DFT results

Task: estimate the HSE06 hybrid DFT result for rutile GeO2.
Answer: calculated bandgap energy 3.74 eV
Measurements on it find a band gap of 4.68 eV (rutile).

Q: What does mBEEF give for tetragonal ordered Ga0.6Al0.4N [No. 119] (at 6 GPa)?
A: The calculated bandgap energy is 3.16 eV.
Measurements on Ga0.6Al0.4N (alloy, wurtzite, P63mc) find a band gap of 4.22 eV (film, 295 K, optical transmission).

Task: estimate the HSE06 hybrid DFT result for Ag2ZnSnSTe3 [Cm].
Answer: calculated bandgap energy 0.42 eV

Task: estimate the DFT-LDA result for Zn3PdAg [C2/c].
Answer: calculated bandgap energy 0.00 eV

Q: What does HSE06 hybrid DFT give for tetragonal AlCd2AgTe4 [No. 121] ((001) in-plane biaxial strain of +1.5%)?
A: The calculated bandgap energy is 1.70 eV.

Q: What does GFN1-xTB (tight binding) give for h-BN [No. 194] (+2.4% biaxial (0001) strain at constant perpendicular cell length)?
A: The calculated bandgap energy is 3.85 eV.
Measurements on unstrained BN (hexagonal, P63/mmc) find a band gap of 6.4 eV (approximate).

Q: What does rVV10 give for 2Ha-TaSe2 (+0.8% axial strain in the [1-100] direction)?
A: The calculated bandgap energy is 0.00 eV.
In the lab, unstrained TaSe2 (2H, P63/mmc) shows a band gap of 0 eV (a metal, no gap).

Task: estimate the HSE06 hybrid DFT result for rhombohedral Ga4B3P7 [No. 160].
Answer: calculated bandgap energy 1.34 eV

Q: What does HSE06 hybrid DFT give for orthorhombic ordered Ge0.5Si0.5O2 [No. 65]?
A: The calculated bandgap energy is 5.26 eV.

Q: What does HSEsol give for monoclinic NbP2 [No. 12] ((001) in-plane biaxial strain of -0.5%)?
A: The calculated bandgap energy is 0.00 eV.

Q: What does TPSS give for hexagonal MgCN2 [No. 194]?
A: The calculated bandgap energy is 3.88 eV.

Q: What does WC give for tetragonal ordered Cd0.5Zn0.5S [No. 122]?
A: The calculated bandgap energy is 1.33 eV.

Task: estimate the HSE06 hybrid DFT result for rhombohedral Al4InNAs4 [No. 160].
Answer: calculated bandgap energy 0.00 eV

Task: estimate the HSE06 hybrid DFT result for YSc2AlInN5 [Cm].
Answer: calculated bandgap energy 2.04 eV

Task: estimate the HSE06 hybrid DFT result for tetragonal NiLaMgSi2 [No. 119].
Answer: calculated bandgap energy 0.00 eV

Task: estimate the HSE06 hybrid DFT result for orthorhombic Hg2AgBS4 [No. 31].
Answer: calculated bandgap energy 1.66 eV

Q: What does HSE06 hybrid DFT give for orthorhombic Au8VNb [No. 65]?
A: The calculated bandgap energy is 0.00 eV.

Q: What does rSCAN give for NiAs-type NbS [No. 194]?
A: The calculated bandgap energy is 0.00 eV.

Task: estimate the HISS+SOC result for PdAu2Sn4 [R-3m] (+2% uniaxial strain along [0001]).
Answer: calculated bandgap energy 0.00 eV

Q: What does HSE06 hybrid DFT give for Ga2Al2P3Sb [C2] (at 3 GPa)?
A: The calculated bandgap energy is 1.68 eV.

Q: What does rSCAN give for rhombohedral ordered Zn0.25Hg0.75S [No. 160]?
A: The calculated bandgap energy is 0.20 eV.

Task: estimate the r²SCAN0 result for AlAsSiS [P3m1].
Answer: calculated bandgap energy 2.57 eV

Q: What does r²SCAN+SOC give for rhombohedral CuAgF6 [No. 148] (remark: doubtful)?
A: The calculated bandgap energy is 0.00 eV.

Q: What does HSE06 hybrid DFT give for orthorhombic RuW [No. 51]?
A: The calculated bandgap energy is 0.00 eV.
Measurements on RuW (phase not stated) find a band gap of 0 eV (a metal, no gap).

Task: estimate the DFT (PBEsol) result for rhombohedral ordered Cd0.25Zn0.75Te [No. 160].
Answer: calculated bandgap energy 0.87 eV

Q: What does HSE06 hybrid DFT give for orthorhombic ordered CsCuClI0.5Br0.5 [No. 38] (uniaxial strain ∥ [001]: +4.5%, transverse dimensions constant)?
A: The calculated bandgap energy is 3.20 eV.

Q: What does HSE06 hybrid DFT give for tetragonal In2NiAgAu2 [No. 115]?
A: The calculated bandgap energy is 0.00 eV.

Q: What does PBEsol+SOC give for cubic GaIrRuTi [No. 216]?
A: The calculated bandgap energy is 0.00 eV.

Task: estimate the HSE06 hybrid DFT result for V4Nb [R-3m] (at 12 GPa).
Answer: calculated bandgap energy 0.00 eV

Task: estimate the HISS+SOC result for orthorhombic ordered Sn0.125Ge0.625Si0.25 [No. 35] ((001) in-plane biaxial strain of +1.5%).
Answer: calculated bandgap energy 0.59 eV

Task: estimate the HSE12s result for orthorhombic Zn3Ru6TaZr2 [No. 65].
Answer: calculated bandgap energy 0.00 eV

Q: What does HSE06 hybrid DFT give for trigonal AuCuTe2 [No. 156]?
A: The calculated bandgap energy is 0.00 eV.